Computed values

Calculations on the (100) surface of Au4NI (I-4m2) (3.6 Å film) with DFT (PBEsol) yield an electron affinity (EA) of 4.38 eV.
With DFT (PBE), we obtain for a sheet of HfSnSe4 (C2/m) (1 layer) a theoretical electronic band gap of 0.00 eV.
With DFT (PBE), we obtain for the (001) facet of monoclinic ordered Hf0.5Zr0.5O2 (#4) (10.5 Å film) an electron affinity (EA) of 1.57 eV.
With DFT (PBEsol), we obtain for an As-for-Te substitution (next to 3 Bi) in monoclinic Bi3SbSe2Te4 (#8) (25% As) a lattice constant a of 19.35 Å, a b-axis length of 4.240 Å, a length of lattice vector c of 7.291 Å, an average distance from the dopant site to its 3 nearest neighbors of 2.838 Å and a change in cell volume per atom of -5.149 %.
Calculations on V substituting for W in NbWS2Se2 (P3m1) (1 in 4) with PBE+D3(BJ) yield a lattice constant a of 3.292 Å, a length of lattice vector c of 12.26 Å, an average distance from the dopant site to its 6 nearest neighbors of 2.440 Å and a change in cell volume per atom of -0.196 %.
With DFT (PBE), we obtain for a neutral In antisite on the Al site (site 3 of 3) in triclinic InGa2Al3As2P4 (#1) (36-atom cell) a theoretical max. energy gap near E_F of 1.415 eV and a theoretical energy separation between the highest filled and lowest empty states of 1.415 eV.
With WC, we obtain for a (001) thin film of TiC (about 9 Å thick, with Mo for the outermost Ti) a N(E) within ~0.2 eV of E_F of 0.541 states/eV per atom.
With HSE06@PBE, we obtain for the (10-10) facet of wurtzite CdSe (#186) (11.2 Å film) an electron affinity (EA) of 4.30 eV. Measurements on CdSe (hexagonal, P63mc) find an electron affinity of 4.95 eV.
With LDA (VWN), we obtain for the (110) surface of MgO (Fm-3m) (7.5 Å film) a theoretical minimum direct band gap of 1.857 eV. As measured, bulk MgO (cubic, Fm-3m) has a band gap of 7.5 eV.
Calculations on monoclinic GaBAl2N4 (#6) with r2SCAN meta-GGA yield an orientationally averaged effective hole mass (harmonic average) of 0.677 m_0.
Calculations on the neutral Li interstitial in triclinic SiO2 (#1) (24-atom cell) with RPBE yield a theoretical max. energy gap near E_F of 5.444 eV and a theoretical energy separation between the highest filled and lowest empty states of 0.000 eV. When undoped SiO2 (phase not stated) is measured, the band gap is 9.0 eV (indirect).
With PBE+D3(BJ), we obtain for monoclinic BiSb3S2Te4 (#8) a mean S–neighbor distance (6 nearest neighbors) of 2.922 Å.
With revPBE, we obtain for a (110) thin film of GaCo (about 12 Å thick, with Hf for the outermost Ga) a N(E) within ~0.2 eV of E_F of 0.641 states/eV per atom, an electron spin polarization in an energy window around E_F of -3.15 % and a largest single-site spin moment (m_max) of 0.150 μ_B.
With DFT (PBE), we obtain for a nanosheet of rhombohedral CrSiTe3 (#148) (2 layers) a largest single-site spin moment (m_max) of 2.900 μ_B.
With DFT (PBEsol), we obtain for the (010) surface of WPtNi (Imm2) (9.4 Å film) a theoretical electronic band gap of 0.00 eV.
Calculations on cubic WIr2 (#227) with rVV10 (remark: doubtful: it includes the strain energy of another functional's geometry) yield a formation energy of 0.36 eV per atom.
Calculations on cubic BaZrO3 with PBE0 yield a theoretical electronic band gap of 5.37 eV. In the lab, BaZrO3 (Pm-3m) shows a band gap of 5.0 eV (perovskite, powder, optical spectroscopy).
With DFT (PBEsol), we obtain for a neutral Sc antisite on the In site in tetragonal Sc2Ni2In (#127) (30-atom cell) a mean radial shift ⟨Δr⟩ of the defect's first neighbours (negative if inward) of 0.029 Å and a maximum atomic displacement in the host lattice of 0.114 Å.
Calculations on the (11-20) surface of MgZnSe2 (R3m) (4.1 Å film) with r2SCAN meta-GGA yield an electron affinity (EA) of 3.09 eV.
Calculations on the (11-20) facet of CuPt-ordered GaAs0.5Sb0.5 (#160) (6.3 Å film) with DFT (PBEsol) (remark: doubtful) yield a N(E) within ~0.2 eV of E_F of 0.078 states/eV per atom.
With PET-MAD-S 1.6 (machine-learned potential), we obtain for trigonal Zr3Ta3Al2C4 (#164) a C44 of 145.6 GPa and a ν_VRH of 0.220.
With DFT-LDA, we obtain for Cs2Pb2BrCl5 (I4/mmm) an orientationally averaged effective hole mass (harmonic average) of 0.162 m_0.
With r2SCAN+D3(BJ), we obtain for a nanosheet of rhombohedral BiSbS3 (#160) (1 layer) (remark: doubtful) an ionization potential of 6.23 eV.
With DFT-LDA, we obtain for a sheet of Ga2TeSe (R3m) (2 layers) (remark: doubtful) an ionization potential of 4.95 eV.
With TPSS, we obtain for the (110) facet of B3 ZnO (6.4 Å film) an ionization potential of 5.84 eV. As measured, ZnO (P63mc) has an ionisation energy of 7.3 eV (n-type, photoelectric emission).
Calculations on the (11-20) facet of trigonal TaSi3C4 (#156) (4.7 Å film) with DFT (PBEsol) yield a ⟨d_NN⟩ of 1.854 Å, a film thickness (nucleus to nucleus) of 3.411 Å and a shortest nearest-neighbor distance of 1.790 Å.
With PBE+D3(BJ), we obtain for monoclinic ZrSnS4 (#10) an atomic volume of 22.1 Å3/atom.
Calculations on the (100) facet of orthorhombic ordered Sn0.25Si0.75 (#51) (5.9 Å film, hydrogen-capped) with DFT (PBEsol) yield a nucleus-to-nucleus film thickness excluding hydrogen atoms of 4.329 Å and a minimum pair distance r_min (H atoms omitted) of 2.347 Å.
With PBE+D3(BJ), we obtain for a nanosheet of monoclinic ordered SnS0.75Se1.25 (#6) (1 layer) an orientationally averaged effective hole mass (harmonic average) of 0.343 m_0.
Calculations on a neutral Sn vacancy (site 1 of 2) in orthorhombic AgCu5Sn2 (#25) (32-atom cell, from the pure elements) with PET-OMat-S (machine-learned potential) yield a formation energy E_f of 1.44 eV.
With r2SCAN meta-GGA, we obtain for the (001) facet of monoclinic PtCu2 (#11) (12.8 Å film) a ⟨d_NN⟩ of 2.559 Å, a film thickness (nucleus to nucleus) of 10.60 Å and a shortest nearest-neighbor distance of 2.545 Å.
Calculations on cubic Ga4PN3 (#215) with PET-MAD-S 1.6 (machine-learned potential) yield an atomic volume of 13.4 Å3/atom.